Zn3InAlSe5S [R3, No. 146]
functional: DFT (r2SCAN)
volume per atom: 24.1 Å³/atom

Sn2TeMoS8 [P3m1, No. 156]
functional: rVV10
volume per atom: 22.4 Å³/atom

Cd4ZnS4Te [I-4m2]
functional: PET-MAD-S 1.6 (machine-learned potential)
volume per atom: 25.8 Å³/atom

NiZrF6 [Fm-3m, No. 225], (001) plane strained biaxially by -1.5%
functional: PET-OMat-S (machine-learned potential)
volume per atom: 16.1 Å³/atom

PdAu4Sn [C2/m], +0.75% biaxial strain in the (010) plane
functional: SevenNet-l3i5 (machine-learned potential)
volume per atom: 18.5 Å³/atom

Te2SeSO8 [Cm, No. 8], (010) plane strained biaxially by +3%
functional: PET-OMat-S (machine-learned potential)
volume per atom: 17.3 Å³/atom

GaAl2P2Sb [I-4m2, No. 119]
functional: PBEsol+D3
volume per atom: 22.8 Å³/atom

BaCu3O4 [Cmmm, No. 65], under uniaxial strain of +3% in the [001] direction
functional: DFT (PBEsol)
volume per atom: 15.1 Å³/atom
measured: unstrained BaCu3O4 (Cmmm): volume 14.97 Å³/atom (diffraction)

Mg2ScAg3 [P4/mmm, No. 123]
functional: PET-OMAD-S (machine-learned potential)
volume per atom: 18.3 Å³/atom

magnesium boron nitride (Mg3BN3) [P4/mmm, No. 123], (001) plane strained biaxially by -3%
functional: DFT (LDA)
volume per atom: 10.0 Å³/atom
measured: unstrained Mg3BN3 (P63/mmc): volume 12.46 Å³/atom (diffraction)

SrAg2Al3 [P6/mmm, No. 191]
functional: PET-OMAD-S (machine-learned potential)
volume per atom: 19.7 Å³/atom

BaSr2Ti3O9 [P4/mmm, No. 123]
functional: hybrid DFT (HSE06)
volume per atom: 12.1 Å³/atom

Cd2Hg3S5 [R3m, No. 160]
functional: DFT (r2SCAN)
volume per atom: 25.8 Å³/atom

aluminum monoselenide (AlSe) [R-3m, No. 166]
functional: r2SCAN+D3(BJ)
volume per atom: 25.0 Å³/atom

CsLi3Br4 [Pm-3m, No. 221]
functional: DFT (LDA)
volume per atom: 29.6 Å³/atom

LaRu2Al2B [P4/mmm, No. 123]
functional: hybrid DFT (HSE06)
volume per atom: 16.6 Å³/atom
measured: volume 16.73 Å³/atom (295 K, diffraction)

Zr5Li [P4/mmm, No. 123]
functional: MS-PBEl
volume per atom: 22.4 Å³/atom

Nb2GaAl3 [R-3m]
functional: PET-MAD-S 1.6 (machine-learned potential)
volume per atom: 15.5 Å³/atom

B3N2P [C222, No. 21]
functional: DFT (r2SCAN)
volume per atom: 7.7 Å³/atom

MoAl2Cu [P4/mmm, No. 123]
functional: PET-OMat-S (machine-learned potential)
volume per atom: 14.4 Å³/atom

Ba2HfSe4 [I4/mmm], +0.5% biaxial strain in the (001) plane
functional: mBEEF
volume per atom: 31.5 Å³/atom

NbPtGe [P63mc, No. 186]
functional: DFT (PBEsol)
volume per atom: 15.9 Å³/atom

monochlorosilane (SiH3Cl) [Pmn21, No. 31]
functional: r2SCAN+D3(BJ)
volume per atom: 15.5 Å³/atom

Cd2ZnTe3 [P3m1, No. 156], (0001) plane strained biaxially by -0.5%
functional: DFT (PBEsol)
volume per atom: 31.8 Å³/atom

yttrium oxytelluride (Y2O2Te) [I4/mmm, No. 139], under uniaxial strain of -0.8% in the [100] direction
functional: DFT (r2SCAN)
volume per atom: 19.1 Å³/atom

TiRh2 [Cmmm, No. 65], (001) plane strained biaxially by +1%
functional: DFT (PBEsol)
volume per atom: 14.1 Å³/atom

Sc4Y3N7 [R3m, No. 160]
functional: DFT (PBEsol)
volume per atom: 12.5 Å³/atom

AlInS2 [R-3m, No. 166]
functional: TM
volume per atom: 19.8 Å³/atom

SrYAuS3 [Cmcm, No. 63]
functional: hybrid DFT (HSE06)
volume per atom: 22.8 Å³/atom

RbPtO6I [P312, No. 149]
functional: SevenNet-0 (machine-learned potential)
volume per atom: 17.3 Å³/atom

MgHg3S2Te2 [R3m, No. 160], (0001) plane strained biaxially by +2%
functional: optB88-vdW
volume per atom: 31.6 Å³/atom

SnSiTe3 [P-31m]
functional: r2SCAN+rVV10+SOC
volume per atom: 31.5 Å³/atom